DFT results

r²SCAN predicts that Rb4U5O15 (P4/mmm) has an E_form of -3.2 eV/atom.

r²SCAN gives Sc4NbC4 (C2/m) a bulk modulus B0 of 146 GPa.

r²SCAN gives GeWO4 (P2_1/c) a magnetic moment of 0.0 μB per atom.

r²SCAN predicts that a (11-20)-oriented surface of ZnBe3Te4 (P6_3mc) has a surface formation energy of 0.3 J/m2.

r²SCAN predicts that Ba2Ac2GeSe2S (Pmma) has a volumetric mass density of 6.02 g/cm³, an E_compound − E_competing phases of 47 meV/atom, a cohesive energy of 4.86 eV/atom and a N(EF) of 0.10 per eV per atom.

r²SCAN gives a (10-10)-oriented surface of TiTaAuN (P6_3mc) an E_vac − EF of 4.1 eV.

r2SCAN+rVV10 gives the (13-3) surface of Zn3SbTe2 (Cc) a surface formation energy of 0.4 J/m2.

r²SCAN predicts that CaThC3 (Cmcm) has a magnetic moment of 0.0 μB per atom.

HSE predicts that CsIr(SO4)2 (P-1) has a V/N of 15 Å^3/atom.

r2SCANh gives MgAu2P2S6 (C2) a V/N of 23 Å^3/atom.

r²SCAN gives HfMnIr2 (Fm-3m) a site magnetic moment (max.) of 4.09 Bohr magnetons, a magnetisation μ0M of 0.92 T, a magnitude of the spin polarization at the Fermi level of 78 % and an energy change from FM to the most stable non-FM ordering of 76 meV per magnetic atom.

r²SCAN predicts that TlInP2 (R3m) has a modulus of rigidity (G) of 31 GPa and an elastic modulus (E) of 79 GPa.

RPBE predicts that a (001)-oriented surface of V6Si7As5 (Cmm2) (slab: large) has an Ead of H using RPBE of -0.21 eV, an Ead of S using RPBE of -0.73 eV and a hydrogen adsorption energy minus sulfur adsorption energy calculated with the RPBE functional of 0.52 eV.

r2SCAN+rVV10 predicts that GeSi4As (R-3m) has a bulk modulus B0 of 77 GPa.

r2SCAN+rVV10 predicts that BaSn2P2 (R-3m) has a magnetic moment of 0.0 μB per atom.

r²SCAN predicts that the (100) surface of La2O3 (Pbcn) has an adsorption energy of the undissociated H2 molecule with the r²SCAN meta-GGA of -0.14 eV.

HSE gives NaAlSiTeSe2S (P1) a calculated Eg^dir of 2.83 eV and a calculated SOC-corrected band gap of 2.82 eV.

r²SCAN gives Ti4Sn2O9 (C2) a V/N of 14 Å^3/atom.

r²SCAN predicts that TiTc2 (I4/mmm) has a modulus of rigidity (G) of 117 GPa and an elastic modulus (E) of 303 GPa.

r²SCAN predicts that Cs4La7Th5Ge10Se14 (P3m1) has an E_form of -1.5 eV/atom.

HSE gives SrCuScS3 (Cmcm) a calculated Eg^dir of 2.16 eV, a calculated SOC-corrected band gap of 1.92 eV, a volumetric mass density of 4.03 g/cm³ and an E_compound − E_competing phases of -38 meV/atom. When it is measured, the band gap is 2.24 eV (powder, diffuse reflectance).

r²SCAN predicts that PaGe (P6_3/mmc) has a V/N of 26 Å^3/atom.

r2SCAN+rVV10 gives Bi2GaZrVO9 (P1) a volumetric mass density of 7.14 g/cm³ and a cohesive energy of 5.48 eV/atom.

r2SCAN+rVV10 predicts that In4SnSe2S6 (Cm) has a modulus of rigidity (G) of 22 GPa and an elastic modulus (E) of 58 GPa.

r²SCAN predicts that Sc3Zr7C9 (P1) has a magnetic moment of 0.1 μB per atom.

r²SCAN predicts that Co9Ru9InGaAl16 (Pmmm) has a site magnetic moment (max.) of 0.91 Bohr magnetons, a magnetisation μ0M of 0.00 T, a magnitude of the spin polarization at the Fermi level of 0.00 % and an energy change from FM to the most stable non-FM ordering of -26 meV per magnetic atom.

HSE gives zincblende InAs (F-43m) a calculated Eg^dir of 0.35 eV and a calculated SOC-corrected band gap of 0.22 eV. Measurements on it find a band gap of 0.36 eV (sphalerite, at Γ) and a band gap of 0.35 eV (zincblende, 300 K).

r²SCAN gives Ca4SiTe2 (I-42d) a bulk modulus B0 of 39 GPa.

derived from a search for surface states (r2SCAN+rVV10) gives Tl3AsS3 (R3m) a fraction of the bulk semilocal band gap retained at the surface of 100 %.

HSE06+D3 predicts that WBS3 (R3m) has an E_form of -0.7 eV/atom.

the study of doping limits (r2SCAN, against HSE06's band edges) gives wurtzite GaAs (P6_3mc) a p-type doping limit relative to the valence band maximum of -0.99 eV and an n-type Fermi-level pinning position below the conduction band edge of -0.25 eV.

r²SCAN predicts that Ti4C3As2 (R-3m) has an E_form of -0.8 eV/atom.